{"compound": "cubic K3Sb", "space_group": "Fm-3m", "system": "at 4 GPa", "method": "DFT-LDA", "lowest zone-centre optic mode frequency (negative when imaginary) [cm-1]": 92.99}
{"compound": "L12 Pt3Sn", "space_group": "Pm-3m", "experiment": "volume = 16.00 Å³/atom (diffraction)", "method": "r²SCAN", "volume per atom [Å³ per atom]": 16.4}
{"compound": "Al3CuPt", "space_group": "P3m1", "method": "r²SCAN", "remark": "without LO-TO splitting", "highest phonon wavenumber at q = 0 (without LO–TO splitting) [cm-1]": 377}
{"compound": "PbTaS2", "space_group": "P63/mmc", "system": "-0.8% biaxial strain in the (0001) plane", "method": "PET-MAD-S 1.6 (machine-learned potential)", "volume per atom [Å³ per atom]": 21.7}
{"compound": "Ti2CaBaO6", "space_group": "P4/mmm", "system": "+1.5% biaxial strain in the (001) plane, other dimensions held", "method": "PET-MAD-S 1.6+D3(BJ) (machine-learned potential)", "strain energy Es [meV per atom]": 7.054, "⟨σ∥⟩ (tension positive) [GPa]": 6.066}
{"compound": "TiO2", "space_group": "Fd-3m", "system": "+3% biaxial strain in the (001) plane", "experiment": "unstrained TiO2 (anatase, I41/amd): smallest direct gap = 3.98 eV (experiment quoted from earlier work)", "method": "PBE0", "theoretical minimum direct band gap [eV]": 5.236}
{"compound": "Zn4PtFeMn2", "space_group": "Pmmm", "system": "-1% uniaxial strain along [100]", "method": "PET-OMat-S (machine-learned potential)", "strain energy Es [meV per atom]": 0.668, "stress along the uniaxial loading direction (positive for tension) [GPa]": -1.564}
{"compound": "GaInCu2O4", "space_group": "P-3m1", "system": "+2.4% biaxial strain in the (10-10) plane, other dimensions held", "method": "GGA-PBEsol", "remark": "doubtful: it includes the strain energy of another functional's geometry", "strain energy Es [meV per atom]": 32.96}